DFT results

| Crystal | Space group | Functional | Remark | Result | lab value |
|---|---|---|---|---|---|
| Ba₂Fe₂O₅ | Cmcm | r2SCAN meta-GGA | - | maximum magnetic moment on an individual atom 3.46 μB; net magnetization 0.00 T; FM stabilisation energy against the most favourable competing order -337 meV per magnetic atom | BaFeO2.5 (monoclinic vacancy-ordered perovskite, P21/c): ordered moment 3.8 μB (for Fe, 300 K, neutron powder diffraction) |
| Co₂Ni₃In | Cm | r2SCAN meta-GGA | the magnetic order is undecided | maximum magnetic moment on an individual atom 2.13 μB; net magnetization 0.82 T; unsigned degree of spin polarisation at E_F 40 %; FM stabilisation energy against the most favourable competing order 0.0 meV per magnetic atom | - |
| Ni₃Pd₅Ag | I4mm | r2SCAN meta-GGA | the magnetic order is undecided | maximum magnetic moment on an individual atom 1.11 μB; unsigned degree of spin polarisation at E_F 63 % | - |
| HoCr2Si2 | I4/mmm | r2SCAN meta-GGA | 4f moments left out | maximum magnetic moment on an individual atom 2.83 μB; net magnetization 0.00 T; unsigned degree of spin polarisation at E_F 0.00 %; FM stabilisation energy against the most favourable competing order -341.9 meV per magnetic atom | - |
| Na2FeRuO6 | P21/c | r2SCAN+U | - | maximum magnetic moment on an individual atom 3.91 μB; net magnetization 0.44 T; unsigned degree of spin polarisation at E_F 100 %; FM stabilisation energy against the most favourable competing order 8 meV per magnetic atom | - |
| Fe₃Al₂Ge | P6₃/mmc | r2SCAN meta-GGA | - | maximum magnetic moment on an individual atom 2.31 μB; net magnetization 0.00 T; unsigned degree of spin polarisation at E_F 0.00 %; FM stabilisation energy against the most favourable competing order -54 meV per magnetic atom | - |
| zincblende CoO | - | r2SCAN+U | - | maximum magnetic moment on an individual atom 2.44 μB; net magnetization 0.00 T; FM stabilisation energy against the most favourable competing order -90 meV per magnetic atom | CoO (NaCl type, Fm-3m): ordered moment 3.8 μB (for Co, extrapolated to 0 K) |
| Ag₃PdGaO₄ | P2₁/m | r2SCAN meta-GGA | the magnetic order is undecided | maximum magnetic moment on an individual atom 0.28 μB; net magnetization 0.01 T; unsigned degree of spin polarisation at E_F 32 %; FM stabilisation energy against the most favourable competing order 0.0 meV per magnetic atom | - |